At the PBEsol level, In₂PSb [C222, no. 21] shows a cell volume per atom of 23.9 A^3/atom. According to PET-OMat-S (machine-learned potential), LiZnPO₄ [I4̄, no. 82] has a cell volume per atom of 12.3 A^3/atom. As measured, LiZnPO4 (Cc) has a volume of 11.97 Å³/atom (diffraction). According to MACE-MPA-0 (machine-learned potential), HfZrSi2O8 [I-4m2] has a cell volume per atom of 11.2 A^3/atom. According to PBE, Fe₃Co₄Ni₂Si₃ [P3̄m1, no. 164] ((0001) in-plane biaxial strain of -1%) has a cell volume per atom of 11.0 A^3/atom. According to Stillinger-Weber (force field), Cd4TeSe2S [P-42m] has a cell volume per atom of 28.4 A^3/atom. At the PBE+D3 level, K₃Sb [Fm3̄m, no. 225] (P = 2 GPa) shows a cell volume per atom of 33.6 A^3/atom. As measured, K3Sb (P63/mmc) at ambient pressure has a volume of 42.02 Å³/atom (diffraction). According to r²SCAN+rVV10, GaAl₂As₃ [Imm2, no. 44] has a cell volume per atom of 22.7 A^3/atom. At the LDA level, GeS₂ [P4₂/nmc, no. 137] ((001) in-plane biaxial strain of -1.5%) shows a cell volume per atom of 20.6 A^3/atom. Measurements on unstrained GeS2 (I-42d) find a volume of 22.88 Å³/atom (diffraction). According to PBE, sphalerite ZnSe ((111) in-plane biaxial strain of +1%) has a cell volume per atom of 23.9 A^3/atom. Experiment gives unstrained ZnSe (F-43m) a volume of 22.55 Å³/atom (diffraction). According to PBEsol, RhCuAl [P3m1] (at 9 GPa) has a cell volume per atom of 12.6 A^3/atom. At the PBE+U level, HgFe₂O₄ [I4₁/amd, no. 141] shows a cell volume per atom of 12.6 A^3/atom. At the PET-MAD-S 1.6 (machine-learned potential) level, ScInYGaN₄ [P2/m, no. 10] shows a cell volume per atom of 12.2 A^3/atom. At the PET-OMAD-S (machine-learned potential) level, Hg₃SeTe₂ [P3m1, no. 156] shows a cell volume per atom of 32.7 A^3/atom. According to PBEsol, Zn₄SeTe₃ [Pmm2, no. 25] has a cell volume per atom of 26.5 A^3/atom. At the SevenNet-0 (machine-learned potential) level, CsTaSe₃ [P6₃mc, no. 186] shows a cell volume per atom of 33.2 A^3/atom. According to PET-OMat-S (machine-learned potential), HfCo₆Ge₆ [P6/mmm, no. 191] ([112̄0] axis strained uniaxially by -1%) has a cell volume per atom of 13.1 A^3/atom. At the PET-OMAD-S (machine-learned potential) level, HfTaC₂ [C2/m, no. 12] (ordered P4/mmm structure) shows a cell volume per atom of 11.5 A^3/atom. According to rev-vdW-DF2, HfPdSe₄ [P2/m, no. 10] ((100) in-plane biaxial strain of +1.5%) has a cell volume per atom of 23.0 A^3/atom. According to MACE-MPA-0 (machine-learned potential), Zr₂TiSe₆ [P3̄m1, no. 164] has a cell volume per atom of 21.5 A^3/atom. According to PBE, Cs₂Sn₂Cl₃Br₃ [P4mm, no. 99] ([100] axis strained uniaxially by +0.8%) has a cell volume per atom of 38.5 A^3/atom. According to MACE-MPA-0 (machine-learned potential), HfNbTi₂O₈ [Pmmm, no. 47] ((100) in-plane biaxial strain of +1%) has a cell volume per atom of 11.8 A^3/atom. At the PET-OMat-S (machine-learned potential) level, Sc₇AlN₈ [C2/m, no. 12] shows a cell volume per atom of 11.2 A^3/atom. According to PBEsol, HfZrC2 [R-3m] (+2% biaxial strain in the (0001) plane) has a cell volume per atom of 12.8 A^3/atom. At the PBEsol level, SnSi₅C₆ [P3m1, no. 156] ([11̄00] axis strained uniaxially by -2%) shows a cell volume per atom of 11.1 A^3/atom. At the WC level, HInO₂ [Pa3̄, no. 205] shows a cell volume per atom of 9.5 A^3/atom. In the lab, HInO2 (Pmn21) shows a volume of 9.80 Å³/atom (diffraction). At the PET-MAD-S 1.6 (machine-learned potential) level, high-temperature cubic Ni₃Sn shows a cell volume per atom of 12.6 A^3/atom. Measurements on it find a volume of 13.37 Å³/atom (diffraction). According to PBEsol, vacancy-ordered double perovskite Cs₂ZrI₆ ((001) in-plane biaxial strain of +1.6%) has a cell volume per atom of 43.1 A^3/atom. According to PBEsol, SrMg₂Al₂ [Cm, no. 8] has a cell volume per atom of 25.4 A^3/atom. According to rev-vdW-DF2, 1T-HfTe₂ has a cell volume per atom of 29.8 A^3/atom. According to PBEsol, InGaNAs [Pmm2] (-1% biaxial strain in the (100) plane) has a cell volume per atom of 18.5 A^3/atom. At the MACE-MPA-0+D3(BJ) (machine-learned potential) level, delafossite InCuO₂ [R3̄m, no. 166] (P = 1.5 GPa) shows a cell volume per atom of 13.9 A^3/atom. When InCuO2 (R-3m) at ambient pressure is measured, the volume is 13.60 Å³/atom (diffraction). According to r²SCAN+rVV10, SnPBr [P3m1, no. 156] has a cell volume per atom of 26.9 A^3/atom.